DFT results

According to r2SCAN+U, BaMn2V2O8 [R-3] has a bulk modulus B_0 of 72 GPa.
At the r2SCAN+rVV10 level, Bi2O3 [Fd-3m] shows a bulk modulus B_0 of 41 GPa. Experiment gives Bi2O3 (alpha, monoclinic, P21/c) a bulk modulus of 85.4 GPa (powder, 300 K, high-pressure synchrotron XRD).
According to r²SCAN, MoN2V [P-6m2] has a bulk modulus B_0 of 362 GPa.
At the r²SCAN level, AgInS4Zn2 [Pmn21] shows a bulk modulus B_0 of 68 GPa.
According to r²SCAN, CoGaV6 [P-4m2] has a bulk modulus B_0 of 184 GPa.
According to r²SCAN, CuHg3Pd5 [I4mm] has a bulk modulus B_0 of 143 GPa.
According to r²SCAN, perovskite MnVO3 [Pnma] has a bulk modulus B_0 of 213 GPa.
According to r2SCAN+U, Ag2As2FeMn3Ni3O24P4Pt [C2] has a bulk modulus B_0 of 125 GPa.